{"compound": "BaZnAl3", "space_group": "I4mm", "method": "MACE-MPA-0 (machine-learned potential)", "atomic volume [Å³/atom]": 23}
{"compound": "Mg4ZnSe5", "space_group": "R3m", "system": "at 6 GPa", "method": "PET-MAD-S 1.6 (machine-learned potential)", "atomic volume [Å³/atom]": 23}
{"compound": "MnNi4Ga3", "space_group": "R-3m", "method": "HSE03", "atomic volume [Å³/atom]": 12}
{"compound": "1T-TaSe2", "space_group": "P-3m1", "experiment": "TaSe2 (P63/mmc): volume 21.75 Å³/atom (diffraction)", "method": "rev-vdW-DF2", "atomic volume [Å³/atom]": 22}
{"compound": "SnGe5", "space_group": "P3m1", "method": "MS-B86bl", "atomic volume [Å³/atom]": 25}
{"compound": "Y2SiSe", "space_group": "P4/mmm", "method": "PET-OMAD-S (machine-learned potential)", "atomic volume [Å³/atom]": 24}
{"compound": "FrOsF6", "space_group": "R-3m", "method": "MS-B86bl", "atomic volume [Å³/atom]": 23}
{"compound": "Pt5ZnAl2", "space_group": "Cmmm", "method": "SevenNet-l3i5 (machine-learned potential)", "atomic volume [Å³/atom]": 15}
{"compound": "CuNbO3", "space_group": "C2/m", "system": "-3% biaxial strain in the (100) plane", "experiment": "unstrained CuNbO3 (C2/m): volume 13.54 Å³/atom (diffraction)", "method": "PBEsol", "atomic volume [Å³/atom]": 13}
{"compound": "Ga2SiTe", "space_group": "I-42d", "system": "+1% uniaxial strain along [001]", "method": "PET-OMAD-S (machine-learned potential)", "atomic volume [Å³/atom]": 25}
{"compound": "CdP2", "space_group": "Pna2_1", "system": "+2.4% biaxial strain in the (001) plane", "experiment": "unstrained CdP2 (Pna21): volume 23.07 Å³/atom (diffraction)", "method": "r²SCAN", "atomic volume [Å³/atom]": 24}
{"compound": "Ti2SnS2Se4", "space_group": "P3m1", "method": "r²SCAN+D3(BJ)", "atomic volume [Å³/atom]": 22}
{"compound": "wurtzite GaP", "experiment": "GaP (F-43m): volume 20.24 Å³/atom (diffraction)", "method": "r²SCAN", "atomic volume [Å³/atom]": 20}
{"compound": "Sc2RhNi", "space_group": "P4/mmm", "method": "MS-PBEl", "atomic volume [Å³/atom]": 16}
{"compound": "In4N3As", "space_group": "P3m1", "system": "-2.4% uniaxial strain along [0001]", "method": "HISS", "atomic volume [Å³/atom]": 18}
{"compound": "Ga2Al3P4As", "space_group": "Imm2", "system": "at 2 GPa", "method": "HSE06", "atomic volume [Å³/atom]": 20}